DFT results

- NbSnSeTe3 in P3m1: PBEsol+SOC density of states within about 0.2 eV of the Fermi level 0.811 states/eV per atom
- Ca₂PtB in No. 160: SevenNet-l3i5 (machine-learned potential) lowest optical phonon at the zone centre (negative if imaginary) 106.9 cm⁻¹
- LaNiPdAs₂ in No. 119, +1.5% biaxial strain in the (110) plane: PBEsol+DMFT calculated band gap 0.0 eV
- TiNbCN in No. 51: PET-OMat-S (machine-learned potential) lowest optical phonon at the zone centre (negative if imaginary) 169.9 cm⁻¹
- SnPb₄Se₂Te₃ in No. 160: BLYP (remark: doubtful: it includes the strain energy of another functional's geometry) formation energy -0.4 eV per atom
- Nb₃WO₈ in No. 221, +2.4% uniaxial strain along [111]: vdW-DF-cx volume 10 Å³ per atom
- Sr2PtAu in Amm2: r2SCAN meta-GGA formation energy -0.9 eV per atom
- CoS in No. 216: PBEsol+DMFT largest lasting moment of a d shell in the paramagnet 0.430 μB, largest instantaneous moment of a d shell 1.551 μB, mass enhancement of the quasiparticles 1.584
- RbK₂H₂F in No. 139, +0.75% biaxial strain in the (001) plane: M08-SO calculated band gap 6.7 eV
- PbO in No. 62: r2SCAN+rVV10 volume 19 Å³ per atom [lab value: PbO (P4/nmm): volume = 19.63 Å³/atom (78 K, diffraction)]
- Cs₂AgTaSe₄ in No. 70: DFT (PBEsol) volume 34 Å³ per atom
- LaHfP2 in R-3m: HSE06 hybrid DFT (remark: without LO-TO splitting) highest zone-center phonon frequency 340 cm⁻¹
- Mn2FeSn3 in Cmmm: r2SCAN meta-GGA (remark: doubtful; without LO-TO splitting) highest zone-center phonon frequency 263 cm⁻¹
- ilmenite-type NiTiO₃: rigid-ion Morse (force field) (remark: not the ground state) lowest optical phonon at the zone centre (negative if imaginary) 162.4 cm⁻¹
- Ba2CaNbO6 in C2/m: MACE-MPA-0 (machine-learned potential) lowest optical phonon at the zone centre (negative if imaginary) 23.71 cm⁻¹
- Ba₂Zn₄Al₂SiGe in No. 38: vdW-DF3-opt2 density of states within about 0.2 eV of the Fermi level 0.370 states/eV per atom